Simulation summary

r²SCAN predicts that AgCuSnTe3 (P21/m) (+1.6% uniaxial strain along [100]) has an atomic volume of 26.8 Å³/atom.
GGA-PBEsol predicts that CoFeAl (I4mm) has a cell parameter a of 2.791 angstrom, a unit-cell parameter c of 8.771 angstrom, a D<sub>calc</sub> of 6.889 g/cc and an average distance from each atom to its closest neighbor of 2.420 angstrom.
OFR2 predicts that V3Cr3Ge2 (R32) (remark: doubtful: it includes the strain energy of another functional's geometry) has an enthalpy of formation of -0.28 eV atom⁻¹.
Experiment gives Kr (solid, Fm-3m) a band gap of 11.6 eV (single crystal). HSEsol predicts that Kr (krypton) (P6<sub>3</sub>/mmc) has a theoretical minimum direct band gap of 8.623 eV and a reciprocal of the direction-averaged inverse hole effective mass of 3.008 m_e.
GGA-PBEsol predicts that Cd<sub>7</sub>Al<sub>3</sub> (C2/m) has an atomic volume of 20.0 Å³/atom.
Experiment gives unstrained UAuSb2 (P4/nmm) a saturation moment per atom of 0.2 μB (1.9 K, spontaneous magnetization). GGA-PBEsol gives UAuSb<sub>2</sub> (P4/nmm) ((001) in-plane biaxial strain of +2%) a total magnetic moment per atom of 0.00 μ_B/atom.
SG4 gives TaCu<sub>3</sub> (P6<sub>3</sub>/mmc) a lowest q = 0 optical phonon frequency ν<sub>opt</sub> (minus sign if imaginary) of -27.01 cm^-1.
GGA-PBEsol predicts that BaCeFe<sub>2</sub>O<sub>6</sub> (P4/mmm) (remark: doubtful) has a total magnetic moment per atom of 0.52 μ_B/atom.
SevenNet-0 (machine-learned potential) predicts that ScPt<sub>2</sub>Ga<sub>7</sub> (I4/mmm) ((110)-plane biaxial strain: +2.4%, cell clamped out of plane) has a total energy per atom referenced to zero strain of 10.90 meV atom⁻¹ and an avg. in-plane stress (+ = tension) of 3.874 GPa.
As measured, KCdCO3F (P-6m2) has a volume of 14.44 Å³/atom (293 K, diffraction). PBEsol+D3(BJ) predicts that KCdCO3F (P-6m2) has an atomic volume of 13.6 Å³/atom.
r²SCAN gives Na2HgF6 (Fm-3m) an optical reflectivity at a wavelength of 589 nm of 29.71 %, a refractive index at a wavelength of 589 nm of 2.561, an absorption index k at 589 nm of 1.376, a refractive index at a wavelength of 193 nm of 1.469 and an absorption index k at 193 nm of 0.183.
CHGNet 0.3.0 (machine-learned potential) predicts that MgCo2F6 (P-31m) (remark: doubtful: it relaxed to a cell whose proportions differ from the given one's by over 8%) has an atomic volume of 11.7 Å³/atom.
r²SCAN gives Al2Ga3P4As (R3m) a reciprocal of the direction-averaged inverse hole effective mass of 0.293 m_e.
GGA-PBEsol predicts that GaTaO4 (Immm) has an enthalpy of formation of -2.44 eV atom⁻¹.
GGA-PBEsol gives La2Pt4GaAl3 (P-4m2) a mean density of states in a window of roughly ±0.2 eV centred on E<sub>F</sub> of 0.782 states/eV per atom, an elastic constant C<sub>11</sub> of 152.1 GPa, an elastic constant C<sub>12</sub> of 90.93 GPa, an elastic constant C<sub>13</sub> of 125.2 GPa, an elastic constant C<sub>33</sub> of 157.2 GPa and an elastic constant C<sub>44</sub> of 43.54 GPa.
PET-OMat-S (machine-learned potential) predicts that HgPbMn<sub>2</sub>Te<sub>4</sub> (C2/m) has an atomic volume of 28.1 Å³/atom.